DFT results

formula	symmetry	case	functional	remark	result	measured
Cs3GeSe3	C2/m, No. 12	-	r²SCAN	-	net magnetic moment μ 0.00 μB/atom	-
Co16GeSi15	Fm-3m, No. 225	-	r²SCAN	-	computed electronic band gap 0.00 eV	-
BaPd3Au2	P6/mmm	(11-20) surface	r²SCAN	-	γ_surf 1.13 J m⁻²	-
Sn2Ni2Nd	P4/nmm, No. 129	(001)-oriented surface, spin-restricted	r²SCAN	-	γ_surf 1.29 J m⁻²	-
Ti4Tl2O9	C2/m, No. 12	-	r2SCAN+rVV10	-	cell volume per atom 13.7 Å³ per atom	volume = 13.78 Å³/atom (diffraction)
EuCa3O4	R-3m, No. 166	-	r2SCAN+rVV10	the magnetic order is undecided	maximum local magnetic moment 6.61 μ_B; magnetization 0.72 T; absolute value of the spin polarization at EF 100 %; energy of the lowest non-ferromagnetic order relative to the ferromagnetic state 0.0 meV per magnetic atom	-
MoCrF6	R-3, No. 148	-	r2SCAN+U	-	formation energy per atom -2.92 eV per atom	-
orthorhombic magnesium silicon nitride	-	-	HSE	-	formation energy per atom -1.25 eV per atom	-
YB	R-3m	(01-18) surface	r2SCAN+D4	-	WF 2.83 eV	-
AgCu4Zr	F-43m, No. 216	(111)-oriented surface	GGA-PBEsol	-	γ_surf 1.84 J m⁻²	-
Cu2CdGeTe4	I-4	-	r2SCAN+rVV10	-	Wulff-averaged surface energy 0.50 J m⁻²; Wulff area fraction of the main facet family 24 %; flatness of the crystal's equilibrium form 1; elongation of the equilibrium crystal habit 1.09; equilibrium morphology sphericity 0.96; formation energy of a 5-nanometer particle -0.075 eV per atom	-
B2 GaNi	-	(110)-oriented surface, spin-restricted	r²SCAN	-	WF 4.83 eV	-